Computed values

CuBiOTe (space group P4/nmm) by PET-OMat-S (machine-learned potential) -> average volume per atom 20.0 Å³ per atom
BaO6SrTi2 (space group P4/mmm) by LAK -> average volume per atom 12.7 Å³ per atom
Sc5AlN6 (space group C2/m), -0.5% uniaxial strain along [100] by MACE-MPA-0 (machine-learned potential) -> average volume per atom 11.0 Å³ per atom
Ca2TiMoO6 (space group I4/m) by PET-OMat-S (machine-learned potential) -> average volume per atom 12.0 Å³ per atom
CsGeI6Rb (space group F-43m) by PBEsol -> average volume per atom 39.5 Å³ per atom
CdSe (space group Fm-3m), +2.4% uniaxial strain along [111] by SCAN -> average volume per atom 23.2 Å³ per atom; vs experimental value: unstrained CdSe (P63mc): volume 28.05 Å³/atom (diffraction)
C3Pb2Si3Sn2 (space group R3m) by r²SCAN+rVV10 -> average volume per atom 18.3 Å³ per atom
ilmenite BiNaO3 (space group R-3) by PBEsol -> average volume per atom 14.5 Å³ per atom; vs experimental value: volume 14.30 Å³/atom (diffraction)
MnNa2Nb2O7 (space group Cmcm) by PBE+U -> average volume per atom 12.9 Å³ per atom
HfN3TiZr (space group Imm2) by PET-MAD-S 1.6 (machine-learned potential) -> average volume per atom 11.2 Å³ per atom
AuCu3-type Sn3Th by optB86b-vdW -> average volume per atom 26.4 Å³ per atom; vs experimental value: volume 26.31 Å³/atom (diffraction)
LiOSY (space group P3m1) by MACE-MPA-0 (machine-learned potential) -> average volume per atom 18.1 Å³ per atom
GeSn2 (space group P-3m1) by GFN1-xTB (tight binding) -> average volume per atom 30.1 Å³ per atom
Ag3In3Mg2 (space group P-6m2), +1.2% isotropic strain within the (0001) plane by PET-OMat-S (machine-learned potential) -> average volume per atom 21.3 Å³ per atom
GaInO3 (space group Cm), -3% isotropic strain within the (100) plane by PBE -> average volume per atom 12.4 Å³ per atom; vs experimental value: unstrained GaInO3 (P63/mmc): volume 11.42 Å³/atom (diffraction)
NiSb4SnV10 (space group I422) by PBE -> average volume per atom 15.9 Å³ per atom
HfZr (space group Pm-3m), pressurized to 3 GPa by PET-OMat-S (machine-learned potential) -> average volume per atom 21.7 Å³ per atom
LaO6Sc2Y (space group Cm) by LDA -> average volume per atom 12.7 Å³ per atom
zinc-blende AlAs by LAK -> average volume per atom 23.5 Å³ per atom; vs experimental value: volume 22.67 Å³/atom (diffraction)
CuAlTe2 (space group P3m1), -1% biaxial strain in the (0001) plane by PBEsol -> average volume per atom 26.6 Å³ per atom
CoFe (space group Pm-3m) by PBE -> average volume per atom 11.5 Å³ per atom; vs experimental value: volume 11.66 Å³/atom (diffraction)
Sn3Ge5 (space group Cm) by PBE -> average volume per atom 28.4 Å³ per atom
AlInO3 (space group R3m), -1% isotropic strain within the (11-20) plane by MACE-MPA-0 (machine-learned potential) -> average volume per atom 11.1 Å³ per atom
Ag5InSn2 (space group Pmm2), pressurized to 2 GPa by PET-OMAD-S (machine-learned potential) -> average volume per atom 18.8 Å³ per atom
wurtzite InP by r2SCAN -> average volume per atom 25.7 Å³ per atom; vs experimental value: InP (F-43m): volume 25.41 Å³/atom (diffraction)
CGeSi2 (space group P-4m2), -2% isotropic strain within the (001) plane by PET-OMat-S (machine-learned potential) -> average volume per atom 15.0 Å³ per atom
Si3Sn2 (space group Imm2), -1% isotropic strain within the (100) plane by PBEsol -> average volume per atom 24.9 Å³ per atom
AlGaInP3 (space group Cm) by PBE -> average volume per atom 22.5 Å³ per atom
Al4Ga2NP5 (space group P3m1) by GFN1-xTB (tight binding) -> average volume per atom 20.3 Å³ per atom
Hf3S3Se5Zr (space group P3m1), +2.4% isotropic strain within the (0001) plane by PBE+D3(BJ) -> average volume per atom 24.1 Å³ per atom
GeNi4Si3 (space group R3), -0.5% isotropic strain within the (0001) plane by PET-OMat-S (machine-learned potential) -> average volume per atom 11.8 Å³ per atom
BaO3Zr (space group P6_3/mmc) by PET-OMat-S (machine-learned potential) -> average volume per atom 15.8 Å³ per atom; vs experimental value: BaO3Zr (Pm-3m): volume 14.73 Å³/atom (diffraction)